Rb3Au7 (Cmmm): theory against experiment

Volume: calculated: PBE 28.65 Å³/atom; r2SCAN 27.55 Å³/atom; r²SCAN+rVV10 26.94 Å³/atom; HSEsol 27.05 Å³/atom; PBEsol 26.84 Å³/atom | experiment: 26.89 Å³/atom (diffraction)